First-principles data

Rb2CrF5 (P4/mmm), +4.5% biaxial strain in (001), no Poisson relaxation | hybrid DFT (HSE06) | magnetic moment per atom 0.0 μ_B/atom
Ag2MnZrSe4 (Fmm2) | optPBE-vdW | magnetic moment per atom 0.0 μ_B/atom
MnPt (P4/mmm) | HSE12 | magnetic moment per atom 0.0 μ_B/atom
CoPt4 (I4/m) | rVV10 | magnetic moment per atom 0.6 μ_B/atom
Ni3Pd (Fmmm) | WC | magnetic moment per atom 0.6 μ_B/atom [experiment: Ni0.75Pd0.25 (alloy, Fm-3m): saturation moment per atom = 0.59 μB]
L11 CuNi (R-3m) | DFT (r2SCAN) (remark: doubtful) | magnetic moment per atom 0.1 μ_B/atom
Dy2ScInO (P4/mmm) | hybrid DFT (HSE06) | magnetic moment per atom 2.2 μ_B/atom
TiAlH6 (R-3), on the lattice of CrAlH6 | hybrid DFT (HSE06) | magnetic moment per atom 0.1 μ_B/atom
Ta5Fe (P4/mmm), biaxial ε∥ = -2.4%, (100) plane | DFT (LDA) | magnetic moment per atom 0.0 μ_B/atom
NbAgCo4 (F-43m) | PBEsol+SOC (remark: doubtful) | magnetic moment per atom 0.5 μ_B/atom
CrFePt2 (I-4m2) | TM | magnetic moment per atom 0.1 μ_B/atom
MnBeGeSiAs4 (I-4) | HSE03 | magnetic moment per atom 0.6 μ_B/atom